First-principles data

CdCl2-type CoCl2, atomically thin sheet, 3-layer | DFT-HSE06 | ionization energy: 8.13 eV
Al6Ge5 [R-3c], Ag_Al, 1 in every 24 substituted | DFT-HSE06 (remark: doubtful) | substitution energy: 1.36 eV
LiFeSi2O6 pyroxene [C2/c] | DFT-HSE06 (remark: not the ground state) | lattice constant a: 9.708 Å | lattice constant b: 8.724 Å | lattice constant c: 5.304 Å | density: 3.395 g/cm³ | mean distance to the nearest neighbour: 1.685 Å | β of the conventional cell: 110.6 °; vs measured: a = 9.67, b = 8.663, c = 5.297 Å (295 K, synchrotron powder XRD, on the paper's own axes)
Sr2BiSbO2Te3 [Cm] | MACE-MPA-0+D3(BJ) (machine-learned potential) | volume: 26.8 Å³/atom